Computed values

Task: estimate the HSE06 hybrid DFT result for Cs2HgIBr3 (Immm).
Answer: calculated band gap E_g 1.37 eV

Q: What does AM05 give for rutile TiO2 (P42/mnm)?
A: The calculated band gap E_g is 1.87 eV.
Experimentally, TiO2 (P42/mnm) has a band gap of 3.05 eV (rutile, 298 K).

Task: estimate the DFT-LDA result for KAuS (Cmcm).
Answer: calculated band gap E_g 1.78 eV

Task: estimate the r2SCAN meta-GGA result for WO3 (Pbcn) (-0.5% uniaxial strain along [100]).
Answer: calculated band gap E_g 1.87 eV
Measurements on unstrained WO3 (phase not stated) find a band gap of 2.7 eV (indirect, approximate).

Q: What does WC give for CdIn2SiO6 (R3) (on the lattice of ZnIn2SiO6)?
A: The calculated band gap E_g is 1.60 eV.

Task: estimate the HSE06 hybrid DFT result for Ag2ScF5 (Immm) (at 6 GPa).
Answer: calculated band gap E_g 3.39 eV

Q: What does DFT (PBEsol) give for K2Na2Cd4BiAs3 (I4mm)?
A: The calculated band gap E_g is 0.00 eV.

Q: What does EV93 give for YAgS2 (P-3m1) (on the lattice of YAgSe2)?
A: The calculated band gap E_g is 2.14 eV.

Q: What does DFT-LDA give for YZrC2 (P4/mmm)?
A: The calculated band gap E_g is 0.00 eV.

Q: What does HISS give for Mg2V3O8 (P63mc) (remark: doubtful: the cells may differ in a second way, such as a distortion that only some of them made, so their differences needn't come from the stated change)?
A: The calculated band gap E_g is 3.61 eV.

Task: estimate the HSE06 hybrid DFT result for In4AlN5 (R3m) (-1.5% uniaxial strain along [1-100]).
Answer: calculated band gap E_g 0.94 eV

Q: What does HISS give for ordered ZrS1.5Te0.5 (P3m1) (-1% biaxial strain in the (0001) plane)?
A: The calculated band gap E_g is 0.00 eV.

Task: estimate the WC result for LiMgHgP (F-43m) (remark: doubtful: the gap is so narrow that the bands may be crossed or inverted).
Answer: calculated band gap E_g 0.09 eV

Task: estimate the HSE06 hybrid DFT result for BaZrN2 (I-42d).
Answer: calculated band gap E_g 3.16 eV
In experiments on BaZrN2 (P4/nmm), the band gap is 1.97 eV (polycrystal, optical absorption edge).

Task: estimate the optB86b-vdW result for SrZnInGa2 (Imm2).
Answer: calculated band gap E_g 0.00 eV

Q: What does vdW-DF-cx give for ordered Ta0.5Nb0.5Co3 (Fm-3m) (+2% biaxial strain in the (110) plane)?
A: The calculated band gap E_g is 0.00 eV.

Q: What does HISS give for ZrSiCSn (P3m1)?
A: The calculated band gap E_g is 0.00 eV.

Task: estimate the WC result for AgPS (Pnma) (at 4.5 GPa).
Answer: calculated band gap E_g 0.00 eV

Task: estimate the rev-vdW-DF2 result for TiWSSe3 (P3m1).
Answer: calculated band gap E_g 0.00 eV

Task: estimate the HSE06 hybrid DFT result for Ge5Sn (P3m1).
Answer: calculated band gap E_g 0.00 eV

Q: What does B3LYP give for AlSiP (P3m1) (-4.5% biaxial strain in the (0001) plane, other dimensions held)?
A: The calculated band gap E_g is 1.98 eV.

Task: estimate the HSE06 hybrid DFT result for V2Mn (I4/mmm) (-1.5% biaxial strain in the (110) plane).
Answer: calculated band gap E_g 0.00 eV

Q: What does HISS give for Ni2AuZn3 (P4/mmm)?
A: The calculated band gap E_g is 0.00 eV.

Task: estimate the r2SCANh result for AlSiTe (R-3m) (+1.5% shear strain between [1-100] and [0001]).
Answer: calculated band gap E_g 1.55 eV